Calculated properties

1. pentalithium aluminate (P2/m): PBEsol volume 7.8 Å^3/atom [observed: Li5AlO4 (Pmmn): volume 9.36 Å³/atom (diffraction)]
2. Sn2GeSi9 (P3m1): rMS-RPBEl volume 22.7 Å^3/atom
3. Ag2HgGeTeSSe2 (P1): PET-OMAD-S (machine-learned potential) volume 26.1 Å^3/atom
4. Ru5Ga (Cmmm): HSE06 volume 13.6 Å^3/atom
5. ZnIn3PTe4 (P1): PBEsol volume 30.9 Å^3/atom
6. FrRb2Ag3Bi2 (R-3m): PET-MAD-S 1.6 (machine-learned potential) volume 37.1 Å^3/atom
7. Ti2CN (I41/amd): PET-OMat-S (machine-learned potential) volume 9.9 Å^3/atom
8. Mg3Zn2O5 (Immm): rigid-ion Morse (force field) volume 9.3 Å^3/atom
9. Mg2PbSnTe4 (Pmm2): r2SCAN volume 30.3 Å^3/atom
10. CuPdP (F-43m): rMS-RPBEl volume 14.4 Å^3/atom
11. CaZnGe (F-43m): HSE06 volume 22.0 Å^3/atom
12. Cs3AuCl2 (I4/mmm): N12 volume 45.2 Å^3/atom
13. TiRhCu (C2/c), +1.5% biaxial strain in the (010) plane: r2SCAN volume 14.1 Å^3/atom
14. NbPtAg4 (F-43m): r²SCAN-L volume 17.5 Å^3/atom
15. GaAl2P2As (P3m1), at 1 GPa: PBEsol volume 20.9 Å^3/atom
16. SbNS2F6 (C2/m), at 1 GPa: r²SCAN+D3(BJ) volume 15.5 Å^3/atom
17. Mg3Se2Te (I-4m2): SCAN volume 28.5 Å^3/atom
18. Hg2Zn2STe3 (Pm), at 2 GPa: HSE06 volume 28.5 Å^3/atom
19. delafossite silver aluminum oxide (R-3m), ε_biax = -0.75% in the (10-10) plane: PBEsol volume 10.9 Å^3/atom [observed: unstrained AgAlO2 (P63/mmc): volume 11.09 Å³/atom (diffraction)]
20. CuCrSe2 (R3m), at 15 GPa: r²SCAN+rVV10 volume 16.5 Å^3/atom [observed: CuCrSe2 (R3m) at ambient pressure: volume 18.89 Å³/atom (diffraction)]
21. BC8 silicon, at 4.5 GPa: r2SCAN volume 17.5 Å^3/atom [observed: Si (Ia-3) at ambient pressure: volume 18.26 Å³/atom (diffraction)]
22. Ti2W (I4/mmm): r2SCAN volume 16.6 Å^3/atom
23. rubidium tetrafluoromanganate(II) (I4/mmm): HSE12 (remark: not the ground state) volume 18.0 Å^3/atom
24. CaYPt2 (Fm-3m): r2SCAN volume 20.8 Å^3/atom